{"formula": "GaSnO(BO₃)", "sg": "Pnma, orthorhombic", "xc": "r2SCAN, harmonic", "lowest optical phonon at Γ (negative if imaginary) by r2SCAN [cm⁻¹]": 84, "highest phonon at Γ without the LO shift by r2SCAN [cm⁻¹]": 1347, "lowest phonon among the waves that double the cell (negative if imaginary) by r2SCAN [cm⁻¹]": 49, "most imaginary phonon (negative, or 0 if there is none) by r2SCAN [cm⁻¹]": 0, "top of the phonon spectrum by r2SCAN [cm⁻¹]": 1347, "mean phonon frequency by r2SCAN [cm⁻¹]": 467}
{"formula": "Y3Zr2N4", "sg": "C2/m", "xc": "r2SCAN, harmonic", "lowest optical phonon at Γ (negative if imaginary) by r2SCAN [cm⁻¹]": 140, "highest phonon at Γ without the LO shift by r2SCAN [cm⁻¹]": 527, "lowest phonon among the waves that double the cell (negative if imaginary) by r2SCAN [cm⁻¹]": 79, "most imaginary phonon (negative, or 0 if there is none) by r2SCAN [cm⁻¹]": 0, "top of the phonon spectrum by r2SCAN [cm⁻¹]": 530, "mean phonon frequency by r2SCAN [cm⁻¹]": 293}
{"formula": "Cu2MgIn2S5", "sg": "C2221", "xc": "r2SCAN+rVV10, harmonic", "lowest optical phonon at Γ (negative if imaginary) by r2SCAN [cm⁻¹]": 50, "highest phonon at Γ without the LO shift by r2SCAN [cm⁻¹]": 391, "lowest phonon among the waves that double the cell (negative if imaginary) by r2SCAN [cm⁻¹]": 30, "most imaginary phonon (negative, or 0 if there is none) by r2SCAN [cm⁻¹]": 0, "top of the phonon spectrum by r2SCAN [cm⁻¹]": 413, "mean phonon frequency by r2SCAN [cm⁻¹]": 205}
{"formula": "Sr₉Sn₃O₂", "sg": "P3̄m1, trigonal", "xc": "r2SCAN, harmonic", "lowest optical phonon at Γ (negative if imaginary) by r2SCAN [cm⁻¹]": 33, "highest phonon at Γ without the LO shift by r2SCAN [cm⁻¹]": 304, "lowest phonon among the waves that double the cell (negative if imaginary) by r2SCAN [cm⁻¹]": -21, "most imaginary phonon (negative, or 0 if there is none) by r2SCAN [cm⁻¹]": -21, "top of the phonon spectrum by r2SCAN [cm⁻¹]": 315}
{"formula": "Ca₃CrZr₄(AsO₄)₈", "sg": "I4̄2m, tetragonal", "case": "element: Cr", "xc": "harmonic phonons (r2SCAN, with PBEsol+U's Born charges)", "lowest optical phonon at Γ (negative if imaginary) by r2SCAN [cm⁻¹]": 56, "highest phonon at Γ without the LO shift by r2SCAN [cm⁻¹]": 940, "lowest phonon among the waves that double the cell (negative if imaginary) by r2SCAN [cm⁻¹]": 53, "most imaginary phonon (negative, or 0 if there is none) by r2SCAN [cm⁻¹]": 0, "top of the phonon spectrum by r2SCAN [cm⁻¹]": 957, "mean phonon frequency by r2SCAN [cm⁻¹]": 403}
{"formula": "CaZnBi2", "sg": "P4/nmm", "xc": "r2SCAN+rVV10, harmonic", "lowest optical phonon at Γ (negative if imaginary) by r2SCAN [cm⁻¹]": 35, "highest phonon at Γ without the LO shift by r2SCAN [cm⁻¹]": 172, "lowest phonon among the waves that double the cell (negative if imaginary) by r2SCAN [cm⁻¹]": 16, "most imaginary phonon (negative, or 0 if there is none) by r2SCAN [cm⁻¹]": 0, "top of the phonon spectrum by r2SCAN [cm⁻¹]": 172, "mean phonon frequency by r2SCAN [cm⁻¹]": 94}
{"formula": "Cd2Ti3O8", "sg": "C2/m", "xc": "r2SCAN, harmonic", "lowest optical phonon at Γ (negative if imaginary) by r2SCAN [cm⁻¹]": 72, "highest phonon at Γ without the LO shift by r2SCAN [cm⁻¹]": 701, "lowest phonon among the waves that double the cell (negative if imaginary) by r2SCAN [cm⁻¹]": 48, "most imaginary phonon (negative, or 0 if there is none) by r2SCAN [cm⁻¹]": 0, "top of the phonon spectrum by r2SCAN [cm⁻¹]": 734, "mean phonon frequency by r2SCAN [cm⁻¹]": 351}
{"formula": "ThMo2Ge2C", "sg": "P4/mmm", "xc": "r2SCAN+rVV10, harmonic", "lowest optical phonon at Γ (negative if imaginary) by r2SCAN [cm⁻¹]": 110, "highest phonon at Γ without the LO shift by r2SCAN [cm⁻¹]": 516, "lowest phonon among the waves that double the cell (negative if imaginary) by r2SCAN [cm⁻¹]": -125, "most imaginary phonon (negative, or 0 if there is none) by r2SCAN [cm⁻¹]": -125, "top of the phonon spectrum by r2SCAN [cm⁻¹]": 677}
{"formula": "Sc2TiN3", "sg": "P-3m1", "xc": "r2SCAN, harmonic", "lowest optical phonon at Γ (negative if imaginary) by r2SCAN [cm⁻¹]": 184, "highest phonon at Γ without the LO shift by r2SCAN [cm⁻¹]": 616, "lowest phonon among the waves that double the cell (negative if imaginary) by r2SCAN [cm⁻¹]": 123, "most imaginary phonon (negative, or 0 if there is none) by r2SCAN [cm⁻¹]": 0, "top of the phonon spectrum by r2SCAN [cm⁻¹]": 652, "mean phonon frequency by r2SCAN [cm⁻¹]": 392}
{"formula": "La₃Mg₅", "sg": "Cmmm, orthorhombic", "xc": "r2SCAN, harmonic", "lowest optical phonon at Γ (negative if imaginary) by r2SCAN [cm⁻¹]": 24, "highest phonon at Γ without the LO shift by r2SCAN [cm⁻¹]": 213, "lowest phonon among the waves that double the cell (negative if imaginary) by r2SCAN [cm⁻¹]": -37, "most imaginary phonon (negative, or 0 if there is none) by r2SCAN [cm⁻¹]": -37, "top of the phonon spectrum by r2SCAN [cm⁻¹]": 216}
{"formula": "La4Ni3O10", "sg": "I4/mmm", "xc": "r2SCAN, harmonic", "lowest optical phonon at Γ (negative if imaginary) by r2SCAN [cm⁻¹]": 61, "highest phonon at Γ without the LO shift by r2SCAN [cm⁻¹]": 639, "lowest phonon among the waves that double the cell (negative if imaginary) by r2SCAN [cm⁻¹]": -232, "most imaginary phonon (negative, or 0 if there is none) by r2SCAN [cm⁻¹]": -232, "top of the phonon spectrum by r2SCAN [cm⁻¹]": 639}
{"formula": "ZrNb₅C₄", "sg": "C2/m, monoclinic", "xc": "r2SCAN, harmonic", "lowest optical phonon at Γ (negative if imaginary) by r2SCAN [cm⁻¹]": 136, "highest phonon at Γ without the LO shift by r2SCAN [cm⁻¹]": 687, "lowest phonon among the waves that double the cell (negative if imaginary) by r2SCAN [cm⁻¹]": 33, "most imaginary phonon (negative, or 0 if there is none) by r2SCAN [cm⁻¹]": 0, "top of the phonon spectrum by r2SCAN [cm⁻¹]": 695, "mean phonon frequency by r2SCAN [cm⁻¹]": 353}
{"formula": "Ca₂AlF₇", "sg": "Pnma, orthorhombic", "xc": "r2SCAN, harmonic", "lowest optical phonon at Γ (negative if imaginary) by r2SCAN [cm⁻¹]": 65, "highest phonon at Γ without the LO shift by r2SCAN [cm⁻¹]": 681, "lowest phonon among the waves that double the cell (negative if imaginary) by r2SCAN [cm⁻¹]": 43, "top of the phonon spectrum by r2SCAN [cm⁻¹]": 705}
{"formula": "ilmenite-type MgGeO₃", "measured": "highest zone-centre phonon 719 cm⁻¹ (powder, 293 K, Raman spectroscopy)", "xc": "r2SCAN, harmonic", "lowest optical phonon at Γ (negative if imaginary) by r2SCAN [cm⁻¹]": 204, "highest phonon at Γ without the LO shift by r2SCAN [cm⁻¹]": 714, "lowest phonon among the waves that double the cell (negative if imaginary) by r2SCAN [cm⁻¹]": 120, "most imaginary phonon (negative, or 0 if there is none) by r2SCAN [cm⁻¹]": 0, "top of the phonon spectrum by r2SCAN [cm⁻¹]": 758, "mean phonon frequency by r2SCAN [cm⁻¹]": 428}
{"formula": "NbSi", "sg": "Cmcm, orthorhombic", "xc": "r2SCAN, harmonic", "lowest optical phonon at Γ (negative if imaginary) by r2SCAN [cm⁻¹]": 189, "highest phonon at Γ without the LO shift by r2SCAN [cm⁻¹]": 462, "lowest phonon among the waves that double the cell (negative if imaginary) by r2SCAN [cm⁻¹]": 61, "most imaginary phonon (negative, or 0 if there is none) by r2SCAN [cm⁻¹]": 0, "top of the phonon spectrum by r2SCAN [cm⁻¹]": 480, "mean phonon frequency by r2SCAN [cm⁻¹]": 264}
{"formula": "Ca₃N₂", "sg": "P3̄m1, trigonal", "xc": "r2SCAN, harmonic", "lowest optical phonon at Γ (negative if imaginary) by r2SCAN [cm⁻¹]": 126, "highest phonon at Γ without the LO shift by r2SCAN [cm⁻¹]": 418, "lowest phonon among the waves that double the cell (negative if imaginary) by r2SCAN [cm⁻¹]": -41, "most imaginary phonon (negative, or 0 if there is none) by r2SCAN [cm⁻¹]": -41, "top of the phonon spectrum by r2SCAN [cm⁻¹]": 569}
{"formula": "ordered Zr₀.₂₅Ti₀.₇₅N", "sg": "Cmmm, orthorhombic", "xc": "r2SCAN, harmonic", "lowest optical phonon at Γ (negative if imaginary) by r2SCAN [cm⁻¹]": 147, "highest phonon at Γ without the LO shift by r2SCAN [cm⁻¹]": 617, "lowest phonon among the waves that double the cell (negative if imaginary) by r2SCAN [cm⁻¹]": 111, "most imaginary phonon (negative, or 0 if there is none) by r2SCAN [cm⁻¹]": 0, "top of the phonon spectrum by r2SCAN [cm⁻¹]": 618, "mean phonon frequency by r2SCAN [cm⁻¹]": 369}
{"formula": "Ba₃Pt₈Tl", "sg": "R3m, rhombohedral", "case": "element: Tl", "xc": "r2SCAN, harmonic", "lowest optical phonon at Γ (negative if imaginary) by r2SCAN [cm⁻¹]": 44, "highest phonon at Γ without the LO shift by r2SCAN [cm⁻¹]": 174, "lowest phonon among the waves that double the cell (negative if imaginary) by r2SCAN [cm⁻¹]": 26, "most imaginary phonon (negative, or 0 if there is none) by r2SCAN [cm⁻¹]": 0, "top of the phonon spectrum by r2SCAN [cm⁻¹]": 174, "mean phonon frequency by r2SCAN [cm⁻¹]": 97}
{"formula": "SrScPt", "sg": "P4/nmm, tetragonal", "xc": "r2SCAN+rVV10, harmonic", "lowest optical phonon at Γ (negative if imaginary) by r2SCAN [cm⁻¹]": 57, "highest phonon at Γ without the LO shift by r2SCAN [cm⁻¹]": 276, "lowest phonon among the waves that double the cell (negative if imaginary) by r2SCAN [cm⁻¹]": 23, "most imaginary phonon (negative, or 0 if there is none) by r2SCAN [cm⁻¹]": 0, "top of the phonon spectrum by r2SCAN [cm⁻¹]": 286, "mean phonon frequency by r2SCAN [cm⁻¹]": 122}
{"formula": "Be16SnGe15As32", "sg": "P-4", "xc": "r2SCAN, harmonic", "lowest optical phonon at Γ (negative if imaginary) by r2SCAN [cm⁻¹]": 72, "highest phonon at Γ without the LO shift by r2SCAN [cm⁻¹]": 550, "lowest phonon among the waves that double the cell (negative if imaginary) by r2SCAN [cm⁻¹]": 53, "most imaginary phonon (negative, or 0 if there is none) by r2SCAN [cm⁻¹]": 0, "top of the phonon spectrum by r2SCAN [cm⁻¹]": 551, "mean phonon frequency by r2SCAN [cm⁻¹]": 262}
{"formula": "BiSc₃(BO₃)₄", "sg": "R32, rhombohedral", "xc": "r2SCAN+rVV10, harmonic", "lowest optical phonon at Γ (negative if imaginary) by r2SCAN [cm⁻¹]": -63, "highest phonon at Γ without the LO shift by r2SCAN [cm⁻¹]": 1276, "lowest phonon among the waves that double the cell (negative if imaginary) by r2SCAN [cm⁻¹]": 44, "most imaginary phonon (negative, or 0 if there is none) by r2SCAN [cm⁻¹]": -63, "top of the phonon spectrum by r2SCAN [cm⁻¹]": 1406}
{"formula": "Sc₃AsTe₂", "sg": "R3̄m, rhombohedral", "xc": "r2SCAN+rVV10, harmonic", "lowest optical phonon at Γ (negative if imaginary) by r2SCAN [cm⁻¹]": 102, "highest phonon at Γ without the LO shift by r2SCAN [cm⁻¹]": 255, "lowest phonon among the waves that double the cell (negative if imaginary) by r2SCAN [cm⁻¹]": 55, "most imaginary phonon (negative, or 0 if there is none) by r2SCAN [cm⁻¹]": 0, "top of the phonon spectrum by r2SCAN [cm⁻¹]": 255, "mean phonon frequency by r2SCAN [cm⁻¹]": 163}
{"formula": "HfZrSb", "sg": "I4/mmm, tetragonal", "xc": "r2SCAN, harmonic", "lowest optical phonon at Γ (negative if imaginary) by r2SCAN [cm⁻¹]": 78, "highest phonon at Γ without the LO shift by r2SCAN [cm⁻¹]": 208, "lowest phonon among the waves that double the cell (negative if imaginary) by r2SCAN [cm⁻¹]": -18, "most imaginary phonon (negative, or 0 if there is none) by r2SCAN [cm⁻¹]": -18, "top of the phonon spectrum by r2SCAN [cm⁻¹]": 212}
{"formula": "Ho₂TeS₂", "sg": "Immm, orthorhombic", "xc": "r2SCAN, harmonic", "lowest optical phonon at Γ (negative if imaginary) by r2SCAN [cm⁻¹]": 39, "highest phonon at Γ without the LO shift by r2SCAN [cm⁻¹]": 311, "lowest phonon among the waves that double the cell (negative if imaginary) by r2SCAN [cm⁻¹]": 23, "most imaginary phonon (negative, or 0 if there is none) by r2SCAN [cm⁻¹]": 0, "top of the phonon spectrum by r2SCAN [cm⁻¹]": 341, "mean phonon frequency by r2SCAN [cm⁻¹]": 156}
{"formula": "ScInSe₂", "sg": "R3̄m, rhombohedral", "xc": "r2SCAN+rVV10, harmonic", "lowest optical phonon at Γ (negative if imaginary) by r2SCAN [cm⁻¹]": 46, "highest phonon at Γ without the LO shift by r2SCAN [cm⁻¹]": 275, "lowest phonon among the waves that double the cell (negative if imaginary) by r2SCAN [cm⁻¹]": 21, "most imaginary phonon (negative, or 0 if there is none) by r2SCAN [cm⁻¹]": 0, "top of the phonon spectrum by r2SCAN [cm⁻¹]": 294, "mean phonon frequency by r2SCAN [cm⁻¹]": 124}
{"formula": "In₅As₃Se₃", "sg": "P31m, trigonal", "xc": "r2SCAN, harmonic", "lowest optical phonon at Γ (negative if imaginary) by r2SCAN [cm⁻¹]": 41, "highest phonon at Γ without the LO shift by r2SCAN [cm⁻¹]": 230, "lowest phonon among the waves that double the cell (negative if imaginary) by r2SCAN [cm⁻¹]": 32, "most imaginary phonon (negative, or 0 if there is none) by r2SCAN [cm⁻¹]": 0, "top of the phonon spectrum by r2SCAN [cm⁻¹]": 238, "mean phonon frequency by r2SCAN [cm⁻¹]": 136}
{"formula": "CaAl₂O₄", "sg": "P2₁/m, monoclinic", "xc": "r2SCAN, harmonic", "lowest optical phonon at Γ (negative if imaginary) by r2SCAN [cm⁻¹]": 157, "highest phonon at Γ without the LO shift by r2SCAN [cm⁻¹]": 756, "lowest phonon among the waves that double the cell (negative if imaginary) by r2SCAN [cm⁻¹]": 76, "most imaginary phonon (negative, or 0 if there is none) by r2SCAN [cm⁻¹]": 0, "top of the phonon spectrum by r2SCAN [cm⁻¹]": 843, "mean phonon frequency by r2SCAN [cm⁻¹]": 444}
{"formula": "InB3O6", "sg": "Ibam", "xc": "r2SCAN, harmonic", "lowest optical phonon at Γ (negative if imaginary) by r2SCAN [cm⁻¹]": 92, "highest phonon at Γ without the LO shift by r2SCAN [cm⁻¹]": 1414, "lowest phonon among the waves that double the cell (negative if imaginary) by r2SCAN [cm⁻¹]": -25, "most imaginary phonon (negative, or 0 if there is none) by r2SCAN [cm⁻¹]": -25, "top of the phonon spectrum by r2SCAN [cm⁻¹]": 1542}
{"formula": "Sr₃Al₂O₆", "sg": "R3̄m, rhombohedral", "xc": "r2SCAN, harmonic", "lowest optical phonon at Γ (negative if imaginary) by r2SCAN [cm⁻¹]": -94, "highest phonon at Γ without the LO shift by r2SCAN [cm⁻¹]": 918, "lowest phonon among the waves that double the cell (negative if imaginary) by r2SCAN [cm⁻¹]": -140, "most imaginary phonon (negative, or 0 if there is none) by r2SCAN [cm⁻¹]": -140, "top of the phonon spectrum by r2SCAN [cm⁻¹]": 945}
{"formula": "hexagonal Na₃Sb", "xc": "r2SCAN, harmonic", "lowest optical phonon at Γ (negative if imaginary) by r2SCAN [cm⁻¹]": 47, "highest phonon at Γ without the LO shift by r2SCAN [cm⁻¹]": 203, "lowest phonon among the waves that double the cell (negative if imaginary) by r2SCAN [cm⁻¹]": 31, "most imaginary phonon (negative, or 0 if there is none) by r2SCAN [cm⁻¹]": -15, "top of the phonon spectrum by r2SCAN [cm⁻¹]": 217}
{"formula": "delafossite CuRhO₂", "sg": "R3̄m, rhombohedral", "xc": "r2SCAN, harmonic", "lowest optical phonon at Γ (negative if imaginary) by r2SCAN [cm⁻¹]": 138, "highest phonon at Γ without the LO shift by r2SCAN [cm⁻¹]": 695, "lowest phonon among the waves that double the cell (negative if imaginary) by r2SCAN [cm⁻¹]": 43, "most imaginary phonon (negative, or 0 if there is none) by r2SCAN [cm⁻¹]": 0, "top of the phonon spectrum by r2SCAN [cm⁻¹]": 720, "mean phonon frequency by r2SCAN [cm⁻¹]": 372}
{"formula": "YCuAs2", "sg": "P4/nmm", "xc": "r2SCAN, harmonic", "lowest optical phonon at Γ (negative if imaginary) by r2SCAN [cm⁻¹]": 26, "highest phonon at Γ without the LO shift by r2SCAN [cm⁻¹]": 213, "lowest phonon among the waves that double the cell (negative if imaginary) by r2SCAN [cm⁻¹]": -20, "most imaginary phonon (negative, or 0 if there is none) by r2SCAN [cm⁻¹]": -20, "top of the phonon spectrum by r2SCAN [cm⁻¹]": 220}